Computed values

With GGA-PBEsol, we obtain for the LaCoNiP$_2$(100) surface in I$\bar{4}$m2, #119 (7.6 Å film) a work function of 3.82 eV.
Calculations on the IrNi$_5$(10$\bar{1}$0) surface in P$\bar{6}$2m, #189 (3.8 Å film) with GGA-PBEsol yield a density of electronic states g(E) within roughly 0.2 eV on either side of the Fermi level of 1.700 states/eV per atom, a spin polarization ratio near the Fermi energy of -37.65 % and a largest local magnetic moment (spin contribution) of 0.795 Bohr magnetons.
Calculations on AuAlS$_2$ in R$\bar{3}$m, #166 with r²SCAN yield a hole effective mass (harmonic mean over directions) of 0.624 m₀.
Calculations on Ba$_{15}$LaBi$_4$Se$_8$ in Pm, #6 with HSE yield a density of electronic states g(E) within roughly 0.4 eV on either side of the Fermi level of 0.581 states/eV per atom.
With PBEsol+SOC, we obtain for Re substituting for Fe in L12 Ni3Fe in Pm-3m (1 in 8) a density of electronic states g(E) within roughly 0.4 eV on either side of the Fermi level of 0.976 states/eV per atom, a total magnetic moment per cell of 34.06 Bohr magnetons, a largest local magnetic moment (spin contribution) of 2.980 Bohr magnetons and a largest magnitude of the atomic orbital moment μ$_L$ of 0.058 Bohr magnetons.
With HSE06+D3, we obtain for a sheet of LiH2N in C2/c (3 layers) (remark: doubtful: two programs disagree under rVV10) a vertical distance between the top and bottom atoms of 13.69 Å.
With r²SCAN, we obtain for $\mathrm{In_{Ta}}$ in trirutile nickel tantalate (1 in 8) a cell parameter a of 4.715 Å, a c-axis length of 9.089 Å, an average distance from the dopant site to its 6 nearest neighbors of 2.139 Å and a relative change in mean atomic volume of -0.493 %.
Calculations on the Ta$_3$In(110) surface in P4/mmm, #123 (7.2 Å film) with r²SCAN yield a work function of 4.72 eV.
Calculations on BaLaNO in Pca2$_1$, #29 with HSE06+SOC yield a calculated largest gap near E$_F$ of 2.066 eV and a calculated highest occupied to lowest unoccupied eigenvalue gap of 2.066 eV.
With rVV10, we obtain for CdCl2SSn in Cmcm a B$_0$ of 36 GPa.
Calculations on Ti$_4$Cu$_2$Al$_3$Pt in Amm2, #38 with PET-OMat-S (machine-learned potential) yield a B$_0$ of 128 GPa.
With MEAM (force field), we obtain for the Co$_4$Pd$_3$(110) surface in Immm, #71 (10.5 Å film) a surface energy per unit area of 1.75 J m⁻².
Calculations on ThTlTe2Br in P21/m with GGA-PBEsol yield a ΔH$_f$ of -1.05 eV per atom.
Calculations on MnRh2Al in Fm-3m with r²SCAN yield a total magnetic moment per atom of 1.06 μ_B/atom.
Calculations on the Ti$_4$CrGe$_3$(101) surface in I4/mcm, #140 (4.4 Å film) with HSE yield a calculated E$_g$ of 0.00 eV.
Calculations on $\mathrm{V_{O}}^{0}$ (6-fold site) in Ca$_6$NbO$_8$ in I4/mmm, #139 (30-atom cell, from the pure elements) with MS1 (remark: doubtful: it includes the strain energy of another functional's geometry) yield a ΔE$_f$ of 7.11 eV.
Calculations on the (11-20) surface of Hg2ZnTe3 in P3m1 (4.5 Å film) with HSE12s yield a calculated E$_g$ of 2.28 eV.
With r2SCAN+SOC, we obtain for $\mathrm{Se_{Ge}}$ in zinc blende SiGe (1 in 27) (remark: doubtful: it includes the strain energy of another functional's geometry) a substitutional energy of 1.52 eV.
Calculations on ScZnIn in P$\bar{6}$2m, #189 with GGA-PBEsol (remark: without LO-TO splitting) yield a highest phonon wavenumber at q = 0 (without LO–TO splitting) of 218 cm^-1.
Calculations on Mg$_4$NbRh$_5$ in P4/mmm, #123 with OFR2 yield a density of electronic states g(E) within roughly 0.2 eV on either side of the Fermi level of 0.494 states/eV per atom.
Calculations on the HfZr$_2$Ru$_3$(10$\bar{1}$0) surface in P$\bar{3}$m1, #164 (11.8 Å film) with WC yield a work function of 3.09 eV.
Calculations on $\mathrm{Nb_{Sn}}$ in ZnSnSb$_2$ (zinc tin antimonide) in I$\bar{4}$2d, #122 (1 in 8) with HSE yield a calculated largest gap near E$_F$ of 0.368 eV, a calculated highest occupied to lowest unoccupied eigenvalue gap of 0.368 eV, a total magnetic moment per cell of 1 Bohr magnetons and a largest local magnetic moment (spin contribution) of 0.831 Bohr magnetons. In the lab, undoped ZnSnSb2 (I-42d) shows a band gap of 0.4 eV.
Calculations on $\mathrm{In_{i}}^{0}$ in In$_4$AlSb$_5$ in I$\bar{4}$, #82 (40-atom cell, from the pure elements) with GGA-PBEsol (remark: doubtful) yield a ΔE$_f$ of 1.25 eV.
Calculations on CdS (cadmium monosulfide) in Pmmn, #59 with SevenNet-0 (machine-learned potential) yield a mean atomic volume of 28.6 Å³ per atom. When CdS (F-43m) is measured, the volume is 24.81 Å³/atom (diffraction).